Calculated properties

orthorhombic tridymite (SiO2) [C2221], +0.8% biaxial strain parallel to (010) by non-SCC DFTB (tight binding) -> energy relative to the unstrained cell 0.145 meV/atom, mean in-plane stress, positive in tension 0.206 GPa
Ti2Sn [P63/mmc], +1.2% biaxial strain parallel to (10-10) by PET-OMat-S (machine-learned potential) -> energy relative to the unstrained cell 3.217 meV/atom, mean in-plane stress, positive in tension 2.275 GPa
K2HgSnS4 [C2] by GGA-PBEsol -> volume 27.6 Å³/atom
Ti3VRh4 [I4/mmm] by GGA-PBEsol -> density 8.886 g/cm³, mean distance to the nearest neighbour 2.660 Å, lattice constant a 5.739 Å, lattice constant c 6.879 Å, mean distance from the Ti site to its 12 nearest neighbours 2.730 Å
C3H7PO2 [P-1], at 2 GPa by rVV10 -> theoretical smallest direct gap 3.847 eV
Ba3Sr2PbO6 [C2], in the unit cell of Ba3Sr2CaO6 by GGA-PBEsol (remark: doubtful) -> hole mass (harmonic mean over directions) 1.023 m_e
Sn2GeSi [R-3m], +2.4% biaxial strain parallel to (11-20) by r2SCAN meta-GGA (remark: doubtful) -> energy relative to the unstrained cell 10.45 meV/atom
K2NiF4-type Ba2ZrO4 by LAK -> volume 17.4 Å³/atom; vs expt.: volume = 17.16 Å³/atom (diffraction)
Cd5ZnSSe5 [P3m1], -2% biaxial strain in the (0001) plane by HSE06 hybrid DFT -> strain normal to the (0001) plane 1.616 %
WTi2Si3 [Amm2] by GGA-PBEsol -> formation energy -0.44 eV/atom
Ag3TlHfS4 [P-43m] by r2SCAN meta-GGA -> formation energy -0.72 eV/atom
LiO [Fm-3m] by MS2 -> volume 8.3 Å³/atom; vs expt.: LiO (P63/mmc): volume = 8.37 Å³/atom (diffraction)
Mg3Y4Sn [R-3m], under uniaxial strain of -2.4% in the [11-20] direction by r2SCAN-L -> density of states within about 0.2 eV of the Fermi level 0.740 states/eV per atom
Sc2In3YP6 [P3m1] by DFT-LDA -> density of states within about 0.4 eV of the Fermi level 0.252 states/eV per atom
RbYIn2Br6 [R3], -0.8% biaxial strain parallel to (10-10) by HSE06 hybrid DFT -> theoretical band gap 4.11 eV
Co2AlSn [I4/mmm] by GGA-PBEsol -> density 8.354 g/cm³, mean distance to the nearest neighbour 2.522 Å, lattice constant a 8.411 Å, lattice constant c 5.925 Å